- F2H4LuSc (I4/mmm): DFT-HSE06 effective mass of electrons 0.80 mₑ
- tetragonal Pt$_3$RuNb$_2$Si$_4$ (P$\bar{4}$m2, tetragonal), at 15 GPa: DFT-r2SCAN DOS within ~0.2 eV of E$_F$ 0.446 states/eV per atom
- tetragonal Zn$_2$PtMn (I4/mmm, tetragonal), at 3 GPa: r2SCAN+rVV10 DOS within ~0.2 eV of E$_F$ 0.268 states/eV per atom, average Fermi velocity 7.851 10⁵ m/s, spin polarization P close to the Fermi level -6.30 %, largest on-site spin moment 3.860 μ_B
- monoclinic C$_3$Cl$_3$N$_3$ (C2/c, monoclinic), at 2 GPa: DFT (LDA) directional harmonic mean hole mass ⟨1/m$_h$*⟩⁻¹ 1.632 mₑ
- CuPt-ordered InAs$_{0.5}$Sb$_{0.5}$ (R3m, rhombohedral): DFT-PBEsol (remark: doubtful) DOS within ~0.2 eV of E$_F$ 0.042 states/eV per atom
- tetragonal NbHfSr$_2$Se$_6$ (P4/mmm, tetragonal): optB86b-vdW V/N 27.0 A^3/atom
- trigonal InSe$_2$ (P$\bar{3}$m1, trigonal): MACE-MPA-0 (machine-learned potential) C11 63.10 GPa, C12 26.07 GPa, C13 8.25 GPa, C33 21.83 GPa, C44 -8.84 GPa
- hemusite (MoSnCu$_6$S$_8$), at 2 GPa: DFT-r2SCAN (remark: doubtful) effective mass of electrons 2.21 mₑ
- tetragonal Co$_6$BaAs$_2$ (P4/mmm, tetragonal): BEEF-vdW (remark: doubtful) E$_{form}$ -0.22 eV atom⁻¹
- orthorhombic Ga$_3$Co$_5$ (Cmmm, orthorhombic): DFT-PBEsol DOS within ~0.2 eV of E$_F$ 1.104 states/eV per atom, spin polarization P close to the Fermi level -44.20 %, largest on-site spin moment 1.578 μ_B, MCA energy (positive for easy-axis anisotropy) 0.011 meV atom⁻¹, magneto-crystalline anisotropy energy (MAE) per volume (positive values favour an easy axis) 0.158 MJ/m³, orbital moment of the most magnetic element 0.041 μ_B
- tetragonal Ga$_2$NiMgCa (P4/mmm, tetragonal), at 1.5 GPa: DFT-HSE06 DOS within ~0.2 eV of E$_F$ 0.340 states/eV per atom
- MnB (Cmcm), +1.6% biaxial strain in the (010) plane: DFT-HSE06 net magnetization 1.28 Bohr magnetons per atom; vs measured: unstrained MnB (Cmcm): saturation moment per atom = 0.77 μB (10 K, vibrating-sample magnetometry)
- monoclinic C$_5$H$_4$O$_3$ (P2$_1$/c, monoclinic), at 4 GPa: r2SCAN+D4 effective mass of electrons 2.33 mₑ
- Sr3MgO4 (Pm-3m): PBEsol+U Poisson's ratio ν$_H$ in the Hill approximation 0.236, polycrystalline longitudinal sound velocity 6.312 km s⁻¹, polycrystalline transverse sound velocity 3.711 km s⁻¹, θ$_D$ from elastic constants 492.1 K
- monoclinic Ta2CrFeRu2 (C2/m, monoclinic), uniaxial strain ε = +3% along [100]: DFT-PBEsol V/N 14.2 A^3/atom
- trigonal ordered GaTe$_{0.25}$Se$_{0.5}$S$_{0.25}$ (P3m1, trigonal): r2SCAN+D3(BJ) calculated density 4.921 g/cc, mean nearest-neighbour (NN) spacing 2.449 Å, lattice constant a 3.795 Å, c lattice constant 16.14 Å, average distance from the Ga site to its 4 nearest neighbors 2.468 Å
- KCrTeO6 (P312), at 5 GPa: DFT-HSE06 (remark: doubtful) effective mass of electrons 4.98 mₑ
- triclinic ordered Cu$_2$HgSi$_{0.5}$Ge$_{0.5}$S$_2$Se$_2$ (P1, triclinic), -2.4% biaxial strain in the (010) plane: DFT-PBEsol strain energy per atom 10.13 meV atom⁻¹, direction-averaged in-plane stress σ$_{ip}$ (positive for tension) -3.158 GPa
- Ge2SSe (Pmc21): r2SCAN+rVV10 (remark: doubtful) effective mass of electrons 0.26 mₑ
- monoclinic potassium pentaselenide (K$_2$Se$_5$) (C2/m, monoclinic): DFT-HSE06 lattice constant a 10.62 Å, b 8.393 Å, c lattice constant 5.133 Å, calculated density 3.778 g/cc, mean nearest-neighbour (NN) spacing 2.682 Å, conventional unit cell angle β 114.6 degrees
- orthorhombic Ru$_2$La$_2$MgLiSi$_4$ (C222, orthorhombic): DFT (LDA) DOS within ~0.2 eV of E$_F$ 0.755 states/eV per atom
- tetragonal Al$_2$Fe$_3$Ti (P4/mmm, tetragonal): r2SCAN-L DOS within ~0.2 eV of E$_F$ 0.760 states/eV per atom, spin polarization P close to the Fermi level -57.34 %, largest on-site spin moment 1.223 μ_B
- orthorhombic RuCo$_2$Ti$_3$Si$_3$ (Amm2, orthorhombic): DFT-r2SCAN E$_{form}$ -0.79 eV atom⁻¹
- tetragonal In$_3$Pu (P4/mmm, tetragonal), +2.4% biaxial strain in the (001) plane: DFT-r2SCAN (remark: not the ground state) DOS within ~0.4 eV of E$_F$ 0.930 states/eV per atom, largest on-site spin moment 5.227 μ_B